Computed values

r2SCAN predicts that NaLiCdTiO$_{4}$ (I-4, tetragonal) has a lowest optical phonon at the zone centre (negative if imaginary) of 141.6 cm⁻¹, a mean electronic relative permittivity of 3.374, a long-wavelength refractive index (mean over directions) of 1.837 and a birefringence (extraordinary less ordinary index) of 0.057. PBEsol gives HgGaAsS (R3m) (remark: without LO-TO splitting) a highest zone-center phonon frequency of 317 cm-1. r2SCAN+D3(BJ) gives BaCdSnO4 (Pmc21) a mean electron effective mass of 0.32 m_e. r2SCAN+D3(BJ)-ATM gives CsHgInBr$_{6}$ (P312, trigonal) a computed smallest direct gap of 2.794 eV. PBEsol predicts that TaW$_{2}$MoAs$_{4}$ (Amm2, orthorhombic) has a formation energy of -0.2 eV/atom. MEAM (force field) predicts that Co$_{2}$Fe$_{3}$ (C2/m, monoclinic) (under biaxial strain of +1.2% in the (001) plane) has an energy relative to the unstrained cell of 3.957 meV/atom and a mean in-plane stress, positive in tension of 4.453 GPa. r2SCAN predicts that MnNi$_{5}$ (P4/mmm, tetragonal) (remark: not the ground state) has a computed band gap of 0.0 eV. r2SCAN predicts that IrBiSe (P213) has a computed smallest direct gap of 1.246 eV. HSE06+BSE gives Ga$_{3}$GeCN$_{3}$ (Pm, monoclinic) (keeping the Ga$_{3}$SiCN$_{3}$ lattice) a refractive index at 589 nm with excitons of 2.546. TPSS gives PdCu (P4/mmm, tetragonal) (keeping the AuCu lattice) a computed band gap of 0.0 eV. Experiment gives unstrained PdCu (Pm-3m) a band gap of 0 eV (metallic, no gap). HSE06 gives K$_{6}$Cu$_{2}$IBr$_{3}$ (C2, monoclinic) (keeping the K$_{6}$Au$_{2}$IBr$_{3}$ lattice) (remark: without LO-TO splitting) a highest zone-center phonon frequency of 129 cm-1. r2SCAN gives Y2MgAl (P4/mmm) a resistivity from phonons at 300 K (in the basal plane) of 35.46 μΩ cm, a resistivity from phonons at 300 K (along c) of 31.80 μΩ cm, an electron-phonon coupling constant λ of 0.258 and an electrons' mean free path at 300 K of 7.853 nm. r2SCAN gives Ga$_{3}$BNSb$_{3}$ (Cm, monoclinic) a mean distance from the Sb site to its first shell of neighbours of 2.558 Å. LDA gives RbCd$_{4}$P$_{2}$As (R-3m, rhombohedral) (+1.5% (0001) biaxial strain, out-of-plane dimension fixed) an energy relative to the unstrained cell of 3.927 meV/atom and a mean in-plane stress, positive in tension of 1.877 GPa. r2SCAN gives Ca$_{4}$BaTe$_{5}$ (I4/mmm, tetragonal) a lowest optical phonon at the zone centre (negative if imaginary) of 32.48 cm⁻¹, a mean electronic relative permittivity of 5.781 and a long-wavelength refractive index (mean over directions) of 2.404. BEEF-vdW gives NiIn2 (P4/mmm) a bulk modulus of 68 GPa. r2SCAN gives TaMo (Amm2) an electron-phonon coupling constant λ of 0.398 and an electrons' mean free path at 300 K of 9.173 nm. PBEsol predicts that WMoPd4 (P4/mmm) has a formation energy of -0.1 eV/atom. Tersoff (force field) gives SiGe (Fmmm, orthorhombic) (under biaxial strain of -1% in the (001) plane) a volume of 22 Å³/atom. HSE06 gives HfZrPt$_{2}$Se$_{4}$Te$_{4}$ (C2/m, monoclinic) (remark: doubtful: it includes the strain energy of another functional's geometry) an energy of mixing from HfPtSe2Te2 and ZrPtSe2Te2 in the P-3m1 structure of 0.306 meV/atom. r2SCAN gives Ga$_{4}$Al$_{2}$Sb$_{5}$As (C222, orthorhombic) a mean distance from As to its 6 nearest neighbours of 2.806 Å. PET-MAD-S 1.6+D3(BJ) (machine-learned potential) gives LuAt3 (Cmcm) (on the lattice of LaAt3) a lowest optical phonon at the zone centre (negative if imaginary) of 14.14 cm⁻¹. r2SCAN gives Ga$_{5}$PAsSb$_{3}$ (Imm2, orthorhombic) a hole mass (harmonic mean over directions) of 0.088 m_e. r2SCAN+D3(BJ) gives Al2S2ClBr (Cm) (+2.4% biaxial strain in the (010) plane, other dimensions held) (remark: without LO-TO splitting) a highest zone-center phonon frequency of 568 cm-1. rMS-RPBEl gives BaMoBiO6 (P312) a density of states within about 0.2 eV of the Fermi level of 0.315 states/eV per atom. PBEsol gives Ti$_{2}$VSi$_{2}$ (P4/mbm, tetragonal) (uniaxial [110] strain of +0.5%) (remark: without LO-TO splitting) a highest zone-center phonon frequency of 484 cm-1. SCAN+rVV10 predicts that MgYIr$_{2}$Ga$_{2}$ (P-3m1, trigonal) (under biaxial strain of -1% in the (0001) plane) has a volume of 17 Å³/atom. r2SCAN gives antiperovskite Mg$_{3}$NBi (under an applied pressure of 15 GPa) a lowest optical phonon at the zone centre (negative if imaginary) of 179.9 cm⁻¹, a mean lattice thermal conductivity at 300 K of 12.77 W/(m K) and a mean lattice thermal conductivity at 300 K with a single isotope of each element of 13.26 W/(m K). r2SCAN gives CdHg2Zn2Se5 (R3m) (+3.6% biaxial strain in the (0001) plane) an energy relative to the unstrained cell of 18.49 meV/atom and a mean in-plane stress, positive in tension of 2.998 GPa. optB88-vdW gives ZrHfGe$_{2}$O$_{8}$ (Immm, orthorhombic) (under an applied pressure of 5 GPa) (remark: without LO-TO splitting) a highest zone-center phonon frequency of 789 cm-1. PBEsol predicts that Nb$_{2}$TaIr (P4$_{2}$/mmc, tetragonal) has a density of states within about 0.2 eV of the Fermi level of 0.615 states/eV per atom, a shear modulus (Hill average) of 116.0 GPa, a Young's modulus (Hill average) of 300.9 GPa, an elastic constant C11 of 470.3 GPa, an elastic constant C12 of 137.8 GPa and an elastic constant C13 of 131.3 GPa. LDA predicts that Ta$_{2}$Fe$_{2}$MoNi (C2/m, monoclinic) has a net magnetic moment of 0.1 μB/atom.